{"formula": "PN2F5", "sg": "P1", "case": "3 GPa", "xc": "r2SCAN+D3(BJ)", "remark": "doubtful", "volume [Å³/atom]": 12.9}
{"formula": "beryllium monosulfide (BeS)", "sg": "P-3m1", "case": "lattice parameters set to BeSe values", "xc": "B3PW91", "calculated band gap [eV]": 5.02, "observed": "unstrained BeS (F-43m): band gap 5.5 eV"}
{"formula": "Ru4Ca2Sr2Si3Ge", "sg": "I4mm", "xc": "GGA-PBEsol", "density of states within about 0.4 eV of the Fermi level [states/eV per atom]": 0.449, "shear modulus (Hill average) [GPa]": 39.76, "Young's modulus (Hill average) [GPa]": 96.60, "highest zone-centre vibration of the computed cell [cm⁻¹]": 383.2, "energy of mixing from SrCaRu2Ge2 and SrCaRu2Si2 in the P4mm structure [meV/atom]": -3.265, "Poisson's ratio (Hill average)": 0.215}
{"formula": "Ti2Mo", "sg": "C2/m", "xc": "vdW-DF-cx", "density of states within about 0.2 eV of the Fermi level [states/eV per atom]": 1.427, "mean Fermi velocity [10⁵ m/s]": 2.713}
{"formula": "Zn2BaAs2", "sg": "P4/mmm", "xc": "HSE06 hybrid DFT", "remark": "doubtful", "density of states within about 0.2 eV of the Fermi level [states/eV per atom]": 0.199}
{"formula": "CoPt3", "sg": "Pm-3m", "case": "+1.5% biaxial strain in the (001) plane", "xc": "r2SCAN meta-GGA", "lowest optical phonon at the zone centre (negative if imaginary) [cm⁻¹]": 105.2}
{"formula": "ScFrSe2", "sg": "R-3m", "case": "lattice parameters set to FrLuSe2 values", "xc": "GGA-PBEsol", "calculated band gap [eV]": 1.35}
{"formula": "AlRuSr2O6", "sg": "Fm-3m", "case": "+1.5% biaxial strain in (001), no Poisson relaxation", "xc": "MACE-MPA-0 (machine-learned potential)", "remark": "not the ground state; without LO-TO splitting", "highest zone-center phonon frequency [cm-1]": 702}
{"formula": "NiSbO2", "sg": "C2221", "case": "+3% strain applied along the [100] axis", "xc": "PBEsol+DMFT", "largest lasting moment of a d shell in the paramagnet [μB]": 0.920, "largest instantaneous moment of a d shell [μB]": 1.044}
{"formula": "GaNi2Co", "sg": "P4/mmm", "case": "-3% [001] uniaxial strain, lateral dimensions fixed", "xc": "GGA-PBEsol", "calculated band gap [eV]": 0.00}
{"formula": "Cs2GeS3", "sg": "C2/m", "xc": "r2SCAN+D3(BJ)-ATM", "remark": "doubtful", "hole mass (harmonic mean over directions) [m_e]": 2.038}
{"formula": "Al2Ni3PdTi2", "sg": "P-4m2", "xc": "r2SCAN meta-GGA", "formation energy [eV/atom]": -0.65}
{"formula": "MgZr2Rh", "sg": "P4mm", "xc": "HISS", "density of states within about 0.2 eV of the Fermi level [states/eV per atom]": 0.378, "mean Fermi velocity [10⁵ m/s]": 4.773}
{"formula": "ZrYBa2O6", "sg": "C2/m", "case": "(001) in-plane biaxial strain of +2.4%", "xc": "HSE06 hybrid DFT", "calculated band gap [eV]": 0.00}
{"formula": "NiAs-type SnPt", "sg": "P63/mmc", "case": "+1.5% biaxial strain in (0001), no Poisson relaxation", "xc": "SG4", "lowest optical phonon at the zone centre (negative if imaginary) [cm⁻¹]": 70.07}
{"formula": "Al4GaSb3As2", "sg": "R3m", "xc": "r2SCAN+SOC", "remark": "doubtful: it includes the strain energy of another functional's geometry", "formation energy [eV/atom]": -0.34}
{"formula": "In4SiGe3O14", "sg": "R-3m", "xc": "r2SCAN+D3(BJ)-ATM", "static dielectric constant": 20.7}
{"formula": "HgRb2O2", "sg": "I4/mmm", "case": "(110) in-plane biaxial strain of -1%", "xc": "GGA-PBEsol", "lowest optical phonon at the zone centre (negative if imaginary) [cm⁻¹]": 57.63, "mean lattice thermal conductivity at 300 K [W/(m K)]": 2.089, "lattice thermal conductivity across the c axis at 300 K [W/(m K)]": 1.653, "lattice thermal conductivity along the c axis at 300 K [W/(m K)]": 2.961, "mean lattice thermal conductivity at 300 K with a single isotope of each element [W/(m K)]": 2.097}
{"formula": "ZnBe2MgS4", "sg": "P-42m", "case": "+2% biaxial strain in (001), no Poisson relaxation", "xc": "HSE06 hybrid DFT", "calculated band gap [eV]": 4.26}
{"formula": "Ag2LiSi", "sg": "Fm-3m", "xc": "HSE06 hybrid DFT", "lowest optical phonon at the zone centre (negative if imaginary) [cm⁻¹]": 98.11}
{"formula": "WMoKCs3O8", "sg": "P3m1", "xc": "AM05", "mean electron effective mass [m_e]": 3.59}
{"formula": "TaB2F8", "sg": "C2/m", "case": "lattice parameters set to VB2F8 values", "xc": "rev-vdW-DF2", "density of states within about 0.4 eV of the Fermi level [states/eV per atom]": 0.682}
{"formula": "CaSr5Ge2O2", "sg": "I4/mmm", "xc": "GGA-PBEsol", "volume [Å³/atom]": 24.2}
{"formula": "Ni2InCa2", "sg": "Immm", "xc": "GGA-PBEsol", "remark": "without LO-TO splitting", "highest zone-center phonon frequency [cm-1]": 205}
{"formula": "Pd6MgY", "sg": "P4/mmm", "xc": "DFT-LDA", "volume [Å³/atom]": 15.4}
{"formula": "GaAl2YN4", "sg": "Pmm2", "xc": "PET-MAD-S 1.6 (machine-learned potential)", "formation energy [eV/atom]": -1.29}
{"formula": "Sn2Ge3C", "sg": "Imm2", "xc": "GGA-PBEsol", "lowest optical phonon at the zone centre (negative if imaginary) [cm⁻¹]": 41.59}
{"formula": "HgZnSe2", "sg": "P-4m2", "xc": "DFT-LDA", "energy of mixing from ZnSe and HgSe in the F-43m structure [meV/atom]": 16.98}
{"formula": "3R-CuLaO2", "case": "(0001) in-plane biaxial strain of -2.4%", "xc": "r2SCAN meta-GGA", "volume [Å³/atom]": 17.6, "observed": "unstrained CuLaO2 (R-3m): volume 18.10 Å³/atom (diffraction)"}
{"formula": "scandium sesquioxide (Sc2O3)", "sg": "C2/m", "xc": "r2SCAN meta-GGA", "static dielectric constant": 18.8, "observed": "Sc2O3 (Ia-3): static permittivity 14.5"}
{"formula": "Co2ZrLaSi2", "sg": "P-3m1", "xc": "HSE06 hybrid DFT", "volume [Å³/atom]": 17.5}
{"formula": "TiHfCo4Si4", "sg": "Cmmm", "xc": "r2SCAN meta-GGA", "density [g/cm³]": 7.436, "mean distance to the nearest neighbour [Å]": 2.333, "lattice constant a [Å]": 5.183, "lattice constant b [Å]": 9.549, "lattice constant c [Å]": 5.184, "mean distance from the Ti site to its 16 nearest neighbours [Å]": 2.922}